monoclinic Al1 In1 P2 (Pm), Se$_\text{P}$ (site 1 of 6), 1-in-12 replacement by DFT-HSE06 => computed widest gap near the Fermi level 1.886 eV, computed gap between filled and empty levels 0.000 eV [experiment: In0.5Al0.5P (zincblende random alloy, F-43m): smallest direct gap 2.6 eV (film, low-temperature optical absorption)]
wurtz-stannite Cu$_{2}$HgSiS$_{4}$ by DFT-r2SCAN => computed widest gap near the Fermi level 0.741 eV, computed gap between filled and empty levels 0.741 eV
tetragonal Bi1 O1 Se1 (I4/mmm), P$_\text{Se}$, 1-in-10 replacement by DFT-HSE06 => computed widest gap near the Fermi level 0.540 eV, computed gap between filled and empty levels 0.000 eV, net spin moment of the cell 1 μB, largest spin moment on one atom 0.199 μB
orthorhombic As2 Ba2 Mg1 (Ibam), Te$_\text{As}$, 1-in-12 replacement by DFT-HSE06 => computed widest gap near the Fermi level 1.305 eV, computed gap between filled and empty levels 0.000 eV
trigonal Mg2 O4 Si1 (P$\bar{3}$m1), Na$_\text{Mg}$ (site 1 of 2), 1-in-12 replacement by DFT-r2SCAN => computed widest gap near the Fermi level 5.508 eV, computed gap between filled and empty levels 0.000 eV [experiment: undoped Mg2 O4 Si1 (forsterite, olivine, Pnma): band gap 8.8 eV (approximate)]
CaIrO3-type MgGeO$_{3}$ by DFT (LDA) => computed widest gap near the Fermi level 2.982 eV, computed gap between filled and empty levels 2.982 eV [experiment: MgGeO3 (Pbca): optical gap 5.68 eV (polycrystal, 295 K, diffuse reflectance)]
Ba4P2S (I41/amd), neutral P interstitial, 28-atom cell by DFT-r2SCAN => computed widest gap near the Fermi level 0.916 eV, computed gap between filled and empty levels 0.000 eV
tetragonal Ca6 Se8 Zr1 (I4/mmm), I$_\text{Se}$ (6-fold site), 1-in-16 replacement by DFT-HSE06 => computed widest gap near the Fermi level 2.549 eV, computed gap between filled and empty levels 0.000 eV
monoclinic Cd3 Hg3 Mg1 Te7 (Cm), Te$_\text{Hg}^{0}$ (site 3 of 3), cell size N$_{atoms}$ = 42 by r2SCAN0 => computed widest gap near the Fermi level 1.850 eV, computed gap between filled and empty levels 1.850 eV
orthorhombic Bi1 Cu2 K4 Sb1 (Amm2), Si$_\text{Sb}$, 1-in-4 replacement by DFT-HSE06 => computed widest gap near the Fermi level 0.480 eV, computed gap between filled and empty levels 0.351 eV, net spin moment of the cell 1 μB, largest spin moment on one atom 0.179 μB
rhombohedral As1 Ga4 In2 P5 (R3) by DFT-HSE06 => computed widest gap near the Fermi level 1.690 eV, computed gap between filled and empty levels 1.690 eV
orthorhombic Cs1 N1 O3 Os1 (Pnma), Cl$_\text{O}$ (3-fold site), 1-in-12 replacement by DFT-PBEsol => computed widest gap near the Fermi level 2.110 eV, computed gap between filled and empty levels 0.374 eV
tetragonal O1 Zn1 (I4cm), Mg$_\text{Zn}$, 1-in-16 replacement by DD-r2SCANH => computed widest gap near the Fermi level 3.776 eV, computed gap between filled and empty levels 3.776 eV [experiment: undoped O1 Zn1 (P63mc): band gap 3.4 eV]
4H-SiC by DFT-HSE06 => computed widest gap near the Fermi level 3.175 eV, computed gap between filled and empty levels 3.175 eV [experiment: band gap 3.3 eV (4H)]
orthorhombic BeSiN$_{2}$ (Pna2$_{1}$) by evGW@r2SCAN => computed widest gap near the Fermi level 7.081 eV, computed gap between filled and empty levels 7.081 eV
rhombohedral Au1 Ba2 N1 (R$\bar{3}$m), P$_\text{N}$, 1-in-13 replacement by DFT-HSE06 => computed widest gap near the Fermi level 1.222 eV, computed gap between filled and empty levels 1.222 eV
tetragonal As4 Mg1 Sn2 Zn1 (I$\bar{4}$), In$_\text{Sn}$ (site 1 of 2), 1-in-10 replacement by DFT-HSE06 (remark: doubtful: the k-mesh, or the interpolation on it, may be too coarse) => computed widest gap near the Fermi level 0.936 eV
ScPbIO6 (P312), neutral F interstitial, 27-atom cell by SOGGA => computed widest gap near the Fermi level 2.454 eV, computed gap between filled and empty levels 0.000 eV
tetragonal Cd1 F2 (P4$_{2}$/mnm), Zn$_\text{Cd}$, 1-in-8 replacement by DD-RSH-CAM => computed widest gap near the Fermi level 8.739 eV, computed gap between filled and empty levels 8.739 eV [experiment: undoped Cd1 F2 (Fm-3m): band gap 7.8 eV (an indirect gap, at an unstated temperature)]
monoclinic As1 I1 Te1 (C2/m) by PBE0-1/3 => computed widest gap near the Fermi level 2.177 eV, computed gap between filled and empty levels 2.177 eV
La2Sn2O7 (Fd-3m), Ge substituting for O (next to 2 Sn), 1 in 28 by DFT-HSE06 => computed widest gap near the Fermi level 1.666 eV, computed gap between filled and empty levels 1.535 eV [experiment: undoped La2Sn2O7 (cubic, Fd-3m): optical gap 3.93 eV (hydrothermal powder, 13 nm crystallites, from absorption edge, UV-vis diffuse reflectance)]
Ba3CaTe4 (P2/c) by DD-r2SCANH => computed widest gap near the Fermi level 2.715 eV, computed gap between filled and empty levels 2.715 eV
Ag2CdGeSe3Te (Cm), Ga substituting for Ge, 1 in 4 by DFT-HSE06 => computed widest gap near the Fermi level 0.642 eV, computed gap between filled and empty levels 0.000 eV
tetragonal Ba2 O5 Sc2 (P4/mmm), Sr$_\text{Sc}$, 1-in-8 replacement by DFT-HSE06 => computed widest gap near the Fermi level 2.565 eV, computed gap between filled and empty levels 0.575 eV, net spin moment of the cell 1 μB, largest spin moment on one atom 0.206 μB
Ga5SiP2As3Sb (Cm), far pair by DFT-HSE06 => computed widest gap near the Fermi level 0.856 eV, computed gap between filled and empty levels 0.000 eV
CaTi2O4-type MgAl$_{2}$O$_{4}$, Re$_\text{Mg}$, 1-in-6 replacement by DD-PBE0 (remark: doubtful) => computed widest gap near the Fermi level 3.993 eV
trigonal Mg1 S4 Se2 Zn5 (P3m1), V$_\text{S}^{0}$ (site 2 of 4), cell size N$_{atoms}$ = 36 by DFT-HSE06 => computed widest gap near the Fermi level 2.561 eV, computed gap between filled and empty levels 2.561 eV
monoclinic As5 Ga2 In4 P1 (C2), Sn$_\text{In}$ (next to 3 As and 1 P), 1-in-12 replacement by DFT-HSE06 => computed widest gap near the Fermi level 0.401 eV, computed gap between filled and empty levels 0.000 eV
orthorhombic Hg1 Pb1 Te4 Zn2 (Pmm2), V$_\text{Te}^{0}$ (next to 2 Hg and 2 Zn), cell size N$_{atoms}$ = 32 by DFT-HSE06 => computed widest gap near the Fermi level 0.926 eV, computed gap between filled and empty levels 0.926 eV
cubic BaSnO3 (Pm-3m) by B3PW91 => computed widest gap near the Fermi level 2.712 eV, computed gap between filled and empty levels 2.712 eV [experiment: band gap 2.99 eV (cubic perovskite, single crystal, 298 K, indirect, melt-grown, undoped, optical absorption)]
scheelite-type YVO4 (I41/a), Ni substituting for V, 10% Ni by GAM (remark: doubtful: the cells may be in different spin or electronic states, so their differences needn't come from the stated change) => computed widest gap near the Fermi level 1.039 eV, computed gap between filled and empty levels 0.000 eV [experiment: undoped YVO4 (I41/amd): band gap 3.8 eV]
CdHg2S3 (C2) by HSE06+D3(BJ) => computed widest gap near the Fermi level 2.213 eV, computed gap between filled and empty levels 2.213 eV